DFT results

crystal; space group; case; functional; result; measured
Al₇P₆As; R3m; -; PBEsol0; calculated minimum direct energy gap 3.635 eV; -
YIrH₆; R3̄m; -; vdW-DF2; calculated minimum direct energy gap 2.749 eV; -
NaMg4Sb3; R-3m; -; HSE; calculated minimum direct energy gap 1.451 eV; -
Cu₃Sc₃SiSe₈; P4̄; -3.6% equibiaxial strain in (001), other strain components zero; r²SCANh; calculated minimum direct energy gap 2.420 eV; -
Na₂ThAs₂; P3̄m1; biaxially strained by +1.2% in the (112̄0) plane; LC-ωPBE; "calculated minimum direct energy gap 6.475 eV; strain-induced change in total energy 2.332 meV per atom; mean in-plane stress (negative in compression) 1.181 GPa"; -
SnCd₂Zn₂Te₅; R3m; -; r²SCAN; calculated minimum direct energy gap 1.042 eV; -
Heusler TiRu2Sn; Fm-3m; -; HSE; calculated minimum direct energy gap 0.751 eV; -
lithium tetraselenophosphate; Pmn2₁; pressure: 3 GPa; GW (G0W0 from HSE06); calculated minimum direct energy gap 3.719 eV; -
MgZn₄Se₅; R3m; -; HSE; calculated minimum direct energy gap 2.537 eV; -
Sr2Nb2O7; Cmc21; -; LDA; calculated minimum direct energy gap 2.850 eV; band gap 3.9 eV (layered perovskite)
MgTe; P42/mnm; at 2 GPa; GW (G0W0 from r²SCAN); calculated minimum direct energy gap 4.099 eV; MgTe (F-43m) at ambient pressure: band gap 3.5 eV (quoted in the Experimental column of Table 1)
CsAsTe₂; R3m; -; HSE; calculated minimum direct energy gap 1.540 eV; -
MgCd₂S₂Se; Imm2; -; HSE; calculated minimum direct energy gap 2.422 eV; -
ZnReO₃; R3̄; in the ZnMnO₃ lattice; HSE; calculated minimum direct energy gap 0.475 eV; -
Cd₂In₂O₅; R3m; -; HSE; calculated minimum direct energy gap 1.602 eV; -
CdMg₄S₄Se; I4̄m2; -; HSE; calculated minimum direct energy gap 3.598 eV; -
FrNa₂AsTe₄; I4̄2m; -; r²SCAN; calculated minimum direct energy gap 0.642 eV; -
wurtzite zinc selenide; -; applied [112̄0]–[11̄00] shear of +5.4%; r²SCANh; calculated minimum direct energy gap 2.392 eV; unstrained ZnSe (wurtzite, P63mc): band gap 2.8 eV (0 K, direct)
InGa2AlAs4; Cm; on the lattice of InGa2AlP4; r²SCAN; calculated minimum direct energy gap 1.664 eV; -
Li₂BaSe₂; P3̄m1; -; PBE0; calculated minimum direct energy gap 4.458 eV; -
Hf2Zr2S3Se5; P3m1; -; HISS; calculated minimum direct energy gap 2.131 eV; -
3R-tungsten disulfide; -; biaxially strained by +1.2% in the (0001) plane; r²SCAN+D3(BJ); calculated minimum direct energy gap 1.799 eV; unstrained WS2 (3R, R3m): smallest direct gap 2.06 eV (77 K, A exciton transition energy, exciton binding not added)
Sr3CaS4; Pm-3m; -; mBEEF; calculated minimum direct energy gap 3.316 eV; -
TiAs2O6F2; P-3; -; SCAN0; calculated minimum direct energy gap 5.870 eV; -
Zn₆S₂TeSe₃; P1; -1.5% strain applied along the [001] axis; HSE; calculated minimum direct energy gap 2.467 eV; -
Na₂CuAsS₄; I4̄2m; -; GW (G0W0 from HSE06); calculated minimum direct energy gap 2.580 eV; -
CdHg₂Zn₂Se₅; I4̄m2; in the MgHg₂Zn₂Se₅ lattice; HSE; calculated minimum direct energy gap 1.036 eV; -
In3PS3; Cm; on the lattice of In3AsS3; M06-SX; calculated minimum direct energy gap 1.651 eV; -
elpasolite CLYB; -; -; PBE0; calculated minimum direct energy gap 6.092 eV; band gap 5.7 eV
Be₂SnSiP₄; I4̄; biaxially strained by +1% in the (001) plane; M06-SX; calculated minimum direct energy gap 1.925 eV; -
Ca₄Zn₂SbAsBi₂; Cm; -; HSE; calculated minimum direct energy gap 0.797 eV; -
indium sulfide bromide; P3m1; -; HSE06+D3(BJ); calculated minimum direct energy gap 3.327 eV; -